- alpha-cesium chloride: LDA calculated bandgap 4.8 eV; vs experimental value: band gap 8.2 eV
- monoclinic In<sub>7</sub>P<sub>5</sub>As<sub>2</sub> (C2), ordered C2 structure with 52% unlike-atom pairs: HSEsol (remark: doubtful: it includes the strain energy of another functional's geometry) E − E(C2 order, 48% unlike pairs) -0.332 meV atom⁻¹
- tetragonal aluminum niobate (P-4m2): PBE (remark: doubtful) reciprocal of the direction-averaged inverse hole effective mass 1.064 m₀
- wurtzite cadmium sulfide (P6<sub>3</sub>mc): AM05 volume per atom 25 Å3/atom; vs experimental value: volume 25.12 Å³/atom (diffraction)
- HfZrC2 (R-3m), -3.6% biaxial strain in the (0001) plane: SevenNet-0 (machine-learned potential) strain energy 48.87 meV atom⁻¹, direction-averaged in-plane stress σ<sub>ip</sub> (positive for tension) -17.52 GPa
- LaHfNO2 (Pmma): r2SCAN effective mass of electrons 0.58 m₀
- TiCoNi2Al2 (P3m1), +3% biaxial strain in the (0001) plane: PBEsol volume per atom 13 Å3/atom
- trigonal SiGe (P-3m1): HSE06 calculated minimum direct band gap 0.701 eV
- trigonal Mo<sub>2</sub>WN<sub>3</sub> (P-3m1): PET-MAD-S 1.6 (machine-learned potential) lowest ω<sub>opt</sub>(Γ) (< 0 if imaginary) 72.57 cm⁻¹
- MoRuCuAl6 (I4mm): PET-OMat-S (machine-learned potential) (remark: without LO-TO splitting) highest phonon wavenumber at q = 0 (without LO–TO splitting) 336 cm⁻¹
- Sb2Te3 (Pnma): PBE+D3(BJ) lattice parameter along the a axis 12.49 Å, lattice constant b 4.217 Å, lattice parameter c 12.02 Å, density 6.573 g/cm^3, average nearest-neighbor distance 2.911 Å, shortest Te nearest-neighbour distance 2.855 Å; vs experimental value: Sb2Te3 (trigonal, R-3m): density 6.505 g/cm³
- tetragonal AlScN<sub>2</sub> (P4/mmm), biaxial ε<sub>∥</sub> = +1.6%, (110) plane: r2SCAN volume per atom 10 Å3/atom
- indium nitride: vdW-DF-cx lowest ω<sub>opt</sub>(Γ) (< 0 if imaginary) 79.36 cm⁻¹
- trigonal AgKBr<sub>2</sub> (P-3m1): PET-MAD-S 1.6 (machine-learned potential) elastic stiffness constant C<sub>44</sub> 9.23 GPa
- In2AlAs3 (I-4m2), -3% uniaxial strain along [110]: MACE-MPA-0 (machine-learned potential) (remark: without LO-TO splitting) highest phonon wavenumber at q = 0 (without LO–TO splitting) 324 cm⁻¹
- cubic SnMn<sub>3</sub>C (Pm-3m): SevenNet-0 (machine-learned potential) volume per atom 12 Å3/atom
- trigonal La<sub>3</sub>C<sub>2</sub>I (P-3m1): PBEsol volume per atom 24 Å3/atom
- trigonal Zn<sub>3</sub>HgSe<sub>2</sub>Te<sub>2</sub> (P3m1), biaxial ε<sub>∥</sub> = +1.5%, (0001) plane: Stillinger-Weber (force field) volume per atom 27 Å3/atom
- tetragonal GaInN<sub>2</sub> (P-4m2), +1% uniaxial deformation along [100]: GFN1-xTB (tight binding) strain energy 0.502 meV atom⁻¹, uniaxial stress σ (positive in tension) 1.079 GPa
- monoclinic MoNb<sub>2</sub>HfN<sub>4</sub> (P2/m), biaxial ε<sub>∥</sub> = +1%, (001) plane: PBEsol volume per atom 11 Å3/atom
- boron nitride, 2D form: PBEsol+D3(BJ) calculated minimum direct band gap 4.655 eV
- SbGa2AlP4 (P-4m2): MACE-MPA-0 (machine-learned potential) ΔE<sub>f</sub> -0.3 eV atom⁻¹
- Cd5ZnS6 (R3), -2% biaxial strain in the (0001) plane: PBE0@PBE calculated minimum direct band gap 2.927 eV
- KCoHfF7 (Cmcm): r2SCAN net spin moment 0.3 Bohr magnetons per atom